Computed values

O8SiSn2Ti (space group P3m1) by PBE0 -> calculated smallest direct gap 5.617 eV
YLiOSe (space group P3m1) by DFT-PBE -> average volume per atom 19.2 Å^3/atom
CuGaS2 (space group P3m1) by DFT-PBEsol -> DOS within ~0.2 eV of EF 0.119 states/eV per atom
Sr4V3O10 (space group C2/m) by PBE+U -> magnetic moment per atom 0.18 μB per atom
C2TaW (space group R-3m), (10-10) biaxial strain, ε = -3% by DFT-PBE -> unit cell dimension a 3.172 Å, c-axis length 14.85 Å, crystallographic density Dx 15.41 g cm⁻³, mean NN distance 2.172 Å, minimum first-shell distance around W 2.168 Å, maximum first-shell W–neighbour separation r_max 2.203 Å
SnSe2, sheet, +1.5% biaxial strain in its plane by PW91 -> calculated smallest direct gap 1.147 eV
Sr2BN2Br (space group R-3m) by DFT-PBEsol (remark: doubtful) -> hole effective mass (harmonic mean over directions) 3.215 m₀
ordered W0.75Mo0.25Fe2 (space group P3m1) by DFT-PBE (remark: doubtful) -> DOS within ~0.4 eV of EF 1.160 states/eV per atom, spin polarization near the Fermi level 8.17 %, largest atomic spin magnetic moment 1.188 μ_B
ordered Ge0.25Si0.75O2 (space group P-4) by DFT-PBEsol -> unit cell dimension a 4.970 Å, c-axis length 7.433 Å, crystallographic density Dx 2.576 g cm⁻³, mean NN distance 1.635 Å, minimum first-shell distance around O 1.626 Å, maximum first-shell O–neighbour separation r_max 1.736 Å
ordered In0.5Ga0.5N (space group P3m1) by PET-OMAD-S (machine-learned potential) -> lowest zone-centre optic mode frequency (negative when imaginary) 64.74 1/cm
Cs2Sn2Cl3Br3 (space group P-4m2) by MACE-MPA-0+D3(BJ) (machine-learned potential) -> formation energy from the elements -1.59 eV atom⁻¹
ordered Sn0.2Ge0.8 (space group R3m), (010) biaxial strain, ε = +1.2% by GFN1-xTB (tight binding) -> energy relative to the unstrained structure 2.538 meV per atom, ⟨σ∥⟩ (tension positive) 1.312 GPa
Ge5Si11 (space group Pm), +0.5% biaxial strain in the (001) plane by MACE-MPA-0 (machine-learned potential) -> energy relative to the unstrained structure 0.597 meV per atom, ⟨σ∥⟩ (tension positive) 0.900 GPa
AuIrMo6 (space group Pm-3) by PET-OMAD-S (machine-learned potential) -> bulk modulus B0 262 GPa
NiRu (space group P4/mmm) by DFT-PBE -> crystallographic density Dx 10.71 g cm⁻³, mean NN distance 2.596 Å, unit cell dimension a 2.596 Å, c-axis length 3.676 Å, average of the 12 shortest interatomic distances from the Ru site 2.597 Å
Fe2Th (space group Fd-3m), pressure: 9 GPa by LDA (VWN) -> DOS within ~0.2 eV of EF 1.453 states/eV per atom, spin polarization near the Fermi level -50.84 %, largest atomic spin magnetic moment 1.575 μ_B
ordered CdS0.75Se0.25 (space group R3m), +2% biaxial strain in (0001), no Poisson relaxation by PET-OMat-S+D3(BJ) (machine-learned potential) -> energy relative to the unstrained structure 8.025 meV per atom, ⟨σ∥⟩ (tension positive) 2.347 GPa
ordered In0.25Ga0.75N (space group Pm), uniaxial strain ε = +1% along [010] by HSE06@PBE -> calculated band gap 1.94 eV; vs experimental value: In0.25Ga0.75N (alloy, P63mc): band gap 2.55 eV (film, 105 nm, 295 K, optical transmission)
zinc-blende SiGe (space group F-43m) by SCAN -> E − E(I-4m2) -385.3 meV per atom
GeO2 (space group I-4m2), +2% biaxial strain in the (100) plane by HSE06@PBE -> calculated smallest direct gap 5.178 eV; vs experimental value: unstrained GeO2 (rutile, P42/mnm): band gap 4.68 eV
LaGa5Al2O12 (space group R3) by DFT-PBEsol -> crystallographic density Dx 6.002 g cm⁻³, mean NN distance 1.933 Å, unit cell dimension a 5.081 Å, c-axis length 27.23 Å, average of the 6 shortest interatomic distances from the La site 2.411 Å
Al2AsN (space group P4/mmm), uniaxial strain ε = -4.5% along [100] by DFT (LDA) -> lowest zone-centre optic mode frequency (negative when imaginary) -338.4 1/cm
Hg2AuBi (space group F-43m), at 3 GPa by DFT-r2SCAN -> unit cell dimension a 7.176 Å, crystallographic density Dx 14.51 g cm⁻³, mean NN distance 3.107 Å, minimum first-shell distance around Au 3.107 Å, maximum first-shell Au–neighbour separation r_max 3.107 Å, relative change in volume ΔV/V0 -4.233 %
VS2, sheet, -3% uniaxial strain in its plane, at right angles to a shortest lattice vector by PET-OMat-S (machine-learned potential) -> energy relative to the unstrained structure 7.437 meV per atom, in-plane uniaxial stress (+ tensile, − compressive) -2.780 N/m
Be3CdSSe3 (space group R3m) by DFT-PBEsol -> ε(0) 9.0
O2Ti-II, (001) biaxial strain, ε = -0.5% by DFT-PBEsol -> calculated smallest direct gap 2.653 eV; vs experimental value: unstrained O2Ti (anatase, I41/amd): smallest direct gap 3.98 eV (experiment quoted from earlier work)
Co2Mn2N (space group Cmmm), shear strain of +3% between the [010] and [100] directions by PET-OMat-S (machine-learned potential) -> energy relative to the unstrained structure 2.411 meV per atom, shear stress 2.523 GPa
ordered Cd0.5Mg0.5S (space group P3m1) by DFT-PBEsol (remark: without LO-TO splitting) -> highest Γ-point phonon frequency 328 1/cm
GeO2Pb (space group Cm) by DFT (LDA) (remark: doubtful) -> hole effective mass (harmonic mean over directions) 2.108 m₀
Ti3HfCN3 (space group R3m), +3% biaxial strain in the (0001) plane by DFT-r2SCAN -> strain component in the direction normal to (0001) -1.807 %
ordered Hf0.5Ti0.5S2 (space group P-3m1), (0001) biaxial strain, ε = +1% by r²SCAN+D3(BJ) -> lowest zone-centre optic mode frequency (negative when imaginary) 30.75 1/cm
B2 RuSc (space group Pm-3m), uniaxial strain ε = +1.5% along [110] by DFT-PBEsol -> lowest zone-centre optic mode frequency (negative when imaginary) 214.4 1/cm